When LiTiPtIn (space group F-43m) is calculated with Boltzmann equation in r²SCAN (remark: without scattering by electrons), the κL,max/κL,min at 300 K (r2SCAN, BTE) is 1.00, the lowest directional κL at 300 K (r2SCAN, phonon BTE) is 1.62 W/(m K) and the lattice thermal conductivity (κxx + κyy + κzz)/3 at 300 K (r2SCAN, BTE) is 1.62 W/(m K).

We ran Boltzmann equation in r²SCAN on ordered Sn0.875Ge0.125O2 (space group Immm) and found that its κL,max/κL,min at 300 K (r2SCAN, BTE) is 1.17, its lowest directional κL at 300 K (r2SCAN, phonon BTE) is 24.61 W/(m K), its average frequency-normalised phonon linewidth at 300 K (Boltzmann transport, r2SCAN) is 0.86 %, its lattice thermal conductivity (κxx + κyy + κzz)/3 at 300 K (r2SCAN, BTE) is 26.28 W/(m K) and its r²SCAN κl,avg at T = 300 K and grain size d = 20 nm is 7.7 W/(m K).

We ran Boltzmann equation in r²SCAN on magnesium cobaltite (space group P4_122) (remark: without scattering by spins) and found that its κL,max/κL,min at 300 K (r2SCAN, BTE) is 1.05, its lowest directional κL at 300 K (r2SCAN, phonon BTE) is 30.49 W/(m K) and its lattice thermal conductivity (κxx + κyy + κzz)/3 at 300 K (r2SCAN, BTE) is 31.03 W/(m K).

We ran Boltzmann equation in r²SCAN+rVV10 on CsGd2CuS4 (cesium gadolinium copper sulfide) (space group Cmcm) (remark: without scattering by spins) and found that its κL,max/κL,min at 300 K (r2SCAN, BTE) is 1.68, its lowest directional κL at 300 K (r2SCAN, phonon BTE) is 2.82 W/(m K) and its average lattice thermal conductivity at 300 K (r2SCAN+rVV10) is 3.5 W/(m K).

We ran Boltzmann equation in r²SCAN on CaCoN (calcium cobalt nitride) (space group P4_2/mmc) (remark: without scattering by spins) and found that its κL,max/κL,min at 300 K (r2SCAN, BTE) is 3.91, its lowest directional κL at 300 K (r2SCAN, phonon BTE) is 7.47 W/(m K) and its lattice thermal conductivity (κxx + κyy + κzz)/3 at 300 K (r2SCAN, BTE) is 21.95 W/(m K).

We ran Boltzmann equation in r²SCAN on GdMgRuB6 (space group Pmma) (remark: without scattering by electrons or spins; metallic, and in good metals electrons carry most of the heat; the lattice part leaves out scattering by electrons, so may be too high) and found that its κL,max/κL,min at 300 K (r2SCAN, BTE) is 1.79, its lowest directional κL at 300 K (r2SCAN, phonon BTE) is 17.78 W/(m K) and its average lattice thermal conductivity at 300 K (r2SCAN) is 25.0 W/(m K).

When VS (space group P63/mmc) is calculated with Boltzmann equation in r²SCAN (remark: without scattering by spins), the κL,max/κL,min at 300 K (r2SCAN, BTE) is 1.50, the lowest directional κL at 300 K (r2SCAN, phonon BTE) is 16.10 W/(m K) and the lattice thermal conductivity (κxx + κyy + κzz)/3 at 300 K (r2SCAN, BTE) is 19.13 W/(m K).

We ran Boltzmann equation in r²SCAN on stannite CuZn2GaSe4 (space group I-42m) and found that its κL,max/κL,min at 300 K (r2SCAN, BTE) is 1.09, its lowest directional κL at 300 K (r2SCAN, phonon BTE) is 9.21 W/(m K), its average frequency-normalised phonon broadening at 300 K at the r2SCAN level is 1.4 % and its lattice thermal conductivity (κxx + κyy + κzz)/3 at 300 K (r2SCAN, BTE) is 9.47 W/(m K).

We ran Boltzmann equation in r²SCAN on In6IrO12 (indium iridium oxide) (space group R-3) (remark: without scattering by spins) and found that its κL,max/κL,min at 300 K (r2SCAN, BTE) is 1.45, its lowest directional κL at 300 K (r2SCAN, phonon BTE) is 3.44 W/(m K), its lattice thermal conductivity (κxx + κyy + κzz)/3 at 300 K (r2SCAN, BTE) is 3.96 W/(m K) and its r²SCAN κl,avg at T = 300 K and grain size d = 50 nm is 2.2 W/(m K).

When Cu2MgGeTe4 (space group I-42m) is calculated with Boltzmann equation in r²SCAN+rVV10, the κL,max/κL,min at 300 K (r2SCAN, BTE) is 1.28, the lowest directional κL at 300 K (r2SCAN, phonon BTE) is 5.22 W/(m K), the average frequency-normalised phonon broadening at 300 K from r2SCAN including dispersion interactions is 1.3 % and the lattice thermal conductivity (κxx + κyy + κzz)/3 at 300 K (r2SCAN, BTE) is 6.19 W/(m K).

We ran Boltzmann equation in r²SCAN on ordered Mg0.125Zn0.875O (space group Cm) and found that its κL,max/κL,min at 300 K (r2SCAN, BTE) is 1.09, its lowest directional κL at 300 K (r2SCAN, phonon BTE) is 26.08 W/(m K), its average frequency-normalised phonon broadening at 300 K at the r2SCAN level is 0.9 % and its average lattice thermal conductivity at 300 K (r2SCAN) is 27.22 W/(m K).

We ran Boltzmann equation in r²SCAN on GaZnGeN3 (space group P2_1) and found that its κL,max/κL,min at 300 K (r2SCAN, BTE) is 1.23, its lowest directional κL at 300 K (r2SCAN, phonon BTE) is 64.21 W/(m K), its average frequency-normalised phonon linewidth at 300 K (Boltzmann transport, r2SCAN) is 0.50 % and its average lattice thermal conductivity at 300 K (r2SCAN) is 70.9 W/(m K).

We ran Boltzmann equation in r²SCAN+rVV10 on Sn2Al7GeSiSb7 (space group P3m1) and found that its κL,max/κL,min at 300 K (r2SCAN, BTE) is 1.65, its lowest directional κL at 300 K (r2SCAN, phonon BTE) is 22.02 W/(m K), its average frequency-normalised phonon linewidth at 300 K (Boltzmann transport, r2SCAN) is 0.32 % and its average lattice thermal conductivity at 300 K (r2SCAN+rVV10) is 31.6 W/(m K).

We ran Boltzmann equation in r²SCAN+rVV10 on Ru2TiGe (ruthenium titanium germanide) (space group P6_3/mmc) (remark: without scattering by electrons; metallic, and in good metals electrons carry most of the heat; the lattice part leaves out scattering by electrons, so may be too high) and found that its κL,max/κL,min at 300 K (r2SCAN, BTE) is 1.24, its lowest directional κL at 300 K (r2SCAN, phonon BTE) is 2.83 W/(m K) and its average lattice thermal conductivity at 300 K (r2SCAN+rVV10) is 3.1 W/(m K). Experimentally, Ru2TiGe (Fm-3m) has a thermal conductivity of 11.2 W/(m K) (polycrystal, 300 K, less the electrons' part, PPMS thermal transport).

We ran Boltzmann equation in r²SCAN on LuBeCrO4 (lutetium beryllium chromium oxide) (space group Pnma) (remark: without scattering by spins) and found that its κL,max/κL,min at 300 K (r2SCAN, BTE) is 2.77, its lattice thermal conductivity along the least conductive direction at 300 K (r2SCAN) is 4.40 W/(m K) and its lattice thermal conductivity (κxx + κyy + κzz)/3 at 300 K (r2SCAN, BTE) is 7.83 W/(m K).

We ran Boltzmann equation in r²SCAN on Nb4Zr2Hf2AgBa4Rb3O24 (space group Cmm2) and found that its κL,max/κL,min at 300 K (r2SCAN, BTE) is 1.11, its lowest directional κL at 300 K (r2SCAN, phonon BTE) is 2.70 W/(m K), its average frequency-normalised phonon broadening at 300 K at the r2SCAN level is 3.6 % and its average lattice thermal conductivity at 300 K (r2SCAN) is 2.88 W/(m K).

When AlCuSi2As4 (space group P-42c) is calculated with Boltzmann equation in r²SCAN, the κL,max/κL,min at 300 K (r2SCAN, BTE) is 1.09, the lowest directional κL at 300 K (r2SCAN, phonon BTE) is 28.14 W/(m K), the average frequency-normalised phonon linewidth at 300 K (Boltzmann transport, r2SCAN) is 0.46 % and the average lattice thermal conductivity at 300 K (r2SCAN) is 29.8 W/(m K).

We ran Boltzmann equation in r²SCAN+rVV10 on CrVO2(OH)2 (space group Pmn21) (remark: without scattering by spins) and found that its κL,max/κL,min at 300 K (r2SCAN, BTE) is 1.73, its vdW-corrected r2SCAN phonon thermal conductivity κph in the direction of poorest heat conduction at 300 K is 11.64 W/(m K) and its lattice thermal conductivity (κxx + κyy + κzz)/3 at 300 K (r2SCAN, BTE) is 15.30 W/(m K).

We ran Boltzmann equation in r²SCAN+rVV10 on SnSb2Te4 (space group R3m) (remark: without scattering by electrons; metallic, and in good metals electrons carry most of the heat; the lattice part leaves out scattering by electrons, so may be too high) and found that its κL,max/κL,min at 300 K (r2SCAN, BTE) is 3.39, its lowest directional κL at 300 K (r2SCAN, phonon BTE) is 0.47 W/(m K) and its lattice thermal conductivity (κxx + κyy + κzz)/3 at 300 K (r2SCAN, BTE) is 1.21 W/(m K). In the lab, SnSb2Te4 (R-3m) shows a thermal conductivity of 0.56 W/(m K) (320 K, less the electrons' part).

We ran Boltzmann equation in r²SCAN on monteponite (cadmium oxide) (remark: without scattering by electrons) and found that its κL,max/κL,min at 300 K (r2SCAN, BTE) is 1.00, its lowest directional κL at 300 K (r2SCAN, phonon BTE) is 11.67 W/(m K) and its lattice thermal conductivity (κxx + κyy + κzz)/3 at 300 K (r2SCAN, BTE) is 11.67 W/(m K).

When CaPb4Se5 (calcium lead selenide) (space group P4/nmm) is calculated with Boltzmann equation in r²SCAN+rVV10, the κL,max/κL,min at 300 K (r2SCAN, BTE) is 1.79, the lowest directional κL at 300 K (r2SCAN, phonon BTE) is 0.95 W/(m K), the average frequency-normalised phonon linewidth at 300 K (Boltzmann transport, r2SCAN) is 6.31 % and the lattice thermal conductivity (κxx + κyy + κzz)/3 at 300 K (r2SCAN, BTE) is 1.46 W/(m K).

We ran Boltzmann equation in r²SCAN on Rb4Pt3S5 (rubidium platinum sulfide) (space group Fmmm) and found that its κL,max/κL,min at 300 K (r2SCAN, BTE) is 2.97, its lowest directional κL at 300 K (r2SCAN, phonon BTE) is 0.54 W/(m K), its average frequency-normalised phonon broadening at 300 K at the r2SCAN level is 2.9 % and its lattice thermal conductivity (κxx + κyy + κzz)/3 at 300 K (r2SCAN, BTE) is 1.03 W/(m K).

We ran Boltzmann equation in r²SCAN+rVV10 on NbRhGe (niobium rhodium germanide) (space group P-62m) (remark: without scattering by electrons; metallic, and in good metals electrons carry most of the heat; the lattice part leaves out scattering by electrons, so may be too high) and found that its κL,max/κL,min at 300 K (r2SCAN, BTE) is 1.42, its lowest directional κL at 300 K (r2SCAN, phonon BTE) is 4.10 W/(m K), its lattice thermal conductivity (κxx + κyy + κzz)/3 at 300 K (r2SCAN, BTE) is 4.67 W/(m K) and its r²SCAN+rVV10 κl,avg at T = 300 K and grain size d = 20 nm is 2.23 W/(m K).

When SnBaGeSbAs (space group Pm) is calculated with Boltzmann equation in r²SCAN (remark: without scattering by electrons), the κL,max/κL,min at 300 K (r2SCAN, BTE) is 1.12, the lowest directional κL at 300 K (r2SCAN, phonon BTE) is 0.60 W/(m K) and the lattice thermal conductivity (κxx + κyy + κzz)/3 at 300 K (r2SCAN, BTE) is 0.65 W/(m K).

We ran Boltzmann equation in r²SCAN on CrRh3O6 (chromium rhodium oxide) (space group R-3) (remark: without scattering by spins) and found that its κL,max/κL,min at 300 K (r2SCAN, BTE) is 1.04, its lowest directional κL at 300 K (r2SCAN, phonon BTE) is 44.79 W/(m K) and its average lattice thermal conductivity at 300 K (r2SCAN) is 46.1 W/(m K).

When ThIrSb (thorium iridium antimonide) (space group Pnma) is calculated with Boltzmann equation in r²SCAN (remark: without scattering by electrons; metallic, and in good metals electrons carry most of the heat; the lattice part leaves out scattering by electrons, so may be too high), the κL,max/κL,min at 300 K (r2SCAN, BTE) is 1.56, the lowest directional κL at 300 K (r2SCAN, phonon BTE) is 1.21 W/(m K) and the lattice thermal conductivity (κxx + κyy + κzz)/3 at 300 K (r2SCAN, BTE) is 1.53 W/(m K).

We ran Boltzmann equation in r²SCAN on cubic tricobalt tetraselenide (remark: without scattering by spins) and found that its κL,max/κL,min at 300 K (r2SCAN, BTE) is 1.00, its lowest directional κL at 300 K (r2SCAN, phonon BTE) is 16.87 W/(m K) and its average lattice thermal conductivity at 300 K (r2SCAN) is 16.87 W/(m K).